Calculated properties

Bi$_2$CaO$_6$ in P$\bar{3}$1m, under biaxial strain of -0.5% in the (0001) plane by PBEsol -> cell volume per atom 14.6 Å³ per atom
MnP-type PtSi, -1% strain applied along the [001] axis by MACE-MPA-0 (machine-learned potential) -> E(ε) − E(0) 0.821 meV atom⁻¹, σ (uniaxial, tension positive) -1.726 GPa
zinc-blende SiGe in F-43m, +2.25% uniaxial strain along [110] by r²SCAN -> minimum optical phonon frequency ω$_{min}$ at the Γ point (imaginary modes negative) 404.0 cm⁻¹, orientation-averaged phonon thermal conductivity at 300 K 117.7 W/(m K), isotropic average of the lattice thermal conductivity tensor at 300 K in the absence of isotopic disorder 178.8 W/(m K)
In3AlN4 in R-3m by optB86b-vdW -> calculated minimum direct band gap 0.772 eV
AuTa in P4/nmm, +2.4% strain applied along the [100] axis by HSE06 -> mean density of states in a window of roughly ±0.2 eV centred on E$_F$ 0.610 states/eV per atom, average band velocity magnitude at E$_F$ 5.346 10⁵ m/s, E(ε) − E(0) 4.209 meV atom⁻¹, σ (uniaxial, tension positive) 1.376 GPa
AlGa$_2$SbTe$_3$ in Cm by SG4 -> ΔE$_f$ -0.19 eV per atom
CuSeO3 in P21/m by PBEsol -> cell volume per atom 11.2 Å³ per atom; vs measured: CuSeO3 (P-1): volume = 13.20 Å³/atom (diffraction)
GdSrO$_4$ in Cm, at the lattice parameters of SrLaO$_4$ by TM (remark: doubtful: the cells may be in different spin or electronic states, so their differences needn't come from the stated change) -> mean density of states in a window of roughly ±0.2 eV centred on E$_F$ 0.426 states/eV per atom
In$_2$CaO$_4$ in P2$_1$/m by SevenNet-0+D3(BJ) (machine-learned potential) -> ΔE$_f$ -2.03 eV per atom
InCuPt$_2$ in Pmmm by HSE06 -> calculated energy gap 0.00 eV
Al$_3$AgSc$_4$ in Pmmm by r²SCAN -> mean density of states in a window of roughly ±0.2 eV centred on E$_F$ 0.631 states/eV per atom
delta-WN in P$\bar{6}$m2, [1$\bar{1}$00], [11$\bar{2}$0] shear strain component = +3.6% by PBEsol -> minimum optical phonon frequency ω$_{min}$ at the Γ point (imaginary modes negative) 455.7 cm⁻¹
YZnNS in R-3m by r²SCAN+D3(BJ) (remark: without LO-TO splitting) -> highest Γ-point phonon frequency 474 cm⁻¹
zinc-blende CdSe in F-43m by HSE06 -> cell volume per atom 29.0 Å³ per atom; vs measured: CdSe (P63mc): volume = 28.05 Å³/atom (diffraction)
HfFeIrGa in F-43m by r²SCAN (remark: without LO-TO splitting) -> highest Γ-point phonon frequency 233 cm⁻¹
PbHg4S3Se2 in C2/m, on the lattice of PbCd4S3Se2 by PBEsol -> calculated energy gap 0.00 eV